Simulation summary

Ag₂NiSn (space group Pm) by WC → near-Fermi-level density of states (DOS, window half-width ≈ 0.2 eV) 0.403 states/eV per atom
LaCo₂B₂ (space group I4/mmm), biaxially strained by -0.8% in the (001) plane by DFT (LDA) → near-Fermi-level density of states (DOS, window half-width ≈ 0.2 eV) 0.453 states/eV per atom, strain-induced change in total energy 1.758 meV per atom, average of the two in-plane principal stresses (tension taken as positive) -2.821 GPa
NbMo5 (space group Cmmm) by DFT (LDA) → near-Fermi-level density of states (DOS, window half-width ≈ 0.2 eV) 0.532 states/eV per atom
Fe2Pt (space group I4/mmm) by DFT-PBEsol → near-Fermi-level density of states (DOS, window half-width ≈ 0.2 eV) 0.929 states/eV per atom, mean carrier speed at the Fermi energy 3.281 10⁵ m/s, spin polarization around the Fermi energy -63.77 %, largest atomic spin magnetic moment 2.699 Bohr magnetons
SnMoSSe₃ (space group P3m1) by DFT (LDA) → near-Fermi-level density of states (DOS, window half-width ≈ 0.2 eV) 0.382 states/eV per atom
niobium disulphide (NbS₂) (space group P-3m1), pressurized to 8 GPa by rVV10 → near-Fermi-level density of states (DOS, window half-width ≈ 0.2 eV) 0.465 states/eV per atom, mean carrier speed at the Fermi energy 5.584 10⁵ m/s
AgInSi (space group I4mm) by revPBE → near-Fermi-level density of states (DOS, window half-width ≈ 0.2 eV) 0.407 states/eV per atom, mean carrier speed at the Fermi energy 10.40 10⁵ m/s
lead iron tantalate (Pb₂FeTaO₆) (space group P4/mmm) by DFT-PBEsol → near-Fermi-level density of states (DOS, window half-width ≈ 0.2 eV) 0.308 states/eV per atom, spin polarization around the Fermi energy -49.00 %, largest atomic spin magnetic moment 3.122 Bohr magnetons [experimental value: Pb2FeTaO6 (alloy, R3m): ordered moment 3.08 μB (for Fe, 10 K, neutron powder diffraction)]
simple cubic selenium by DFT-r2SCAN → near-Fermi-level density of states (DOS, window half-width ≈ 0.2 eV) 0.468 states/eV per atom, mean carrier speed at the Fermi energy 16.63 10⁵ m/s
HfTa4C2N3 (space group R3m), at 8 GPa by BLYP → near-Fermi-level density of states (DOS, window half-width ≈ 0.2 eV) 0.286 states/eV per atom
TiNbSiGe (space group Pmmm) by DFT-PBEsol → near-Fermi-level density of states (DOS, window half-width ≈ 0.2 eV) 0.557 states/eV per atom
GaBNSb (space group R3m) by DFT-r2SCAN → near-Fermi-level density of states (DOS, window half-width ≈ 0.2 eV) 0.114 states/eV per atom
ordered Hf₀.₅Ti₀.₅C (space group P4/mmm) by DFT-PBE → near-Fermi-level density of states (DOS, window half-width ≈ 0.2 eV) 0.143 states/eV per atom, VRH shear modulus G 184.4 GPa, Young's modulus (Voigt–Reuss–Hill average) 443.3 GPa, elastic modulus C11 491.5 GPa, elastic modulus C12 136.6 GPa, elastic modulus C13 113.5 GPa
BeNiO2 (space group P3m1) by DFT-PBE → near-Fermi-level density of states (DOS, window half-width ≈ 0.2 eV) 0.208 states/eV per atom, mean carrier speed at the Fermi energy 1.187 10⁵ m/s, largest atomic spin magnetic moment 1.477 Bohr magnetons
CoGeH₃ (space group Cmcm) by DFT (LDA) → near-Fermi-level density of states (DOS, window half-width ≈ 0.2 eV) 0.316 states/eV per atom
Na₂CoFeO₄ (space group P-3m1) by DFT-PBEsol (remark: doubtful) → near-Fermi-level density of states (DOS, window half-width ≈ 0.2 eV) 0.327 states/eV per atom, spin polarization around the Fermi energy -17.16 %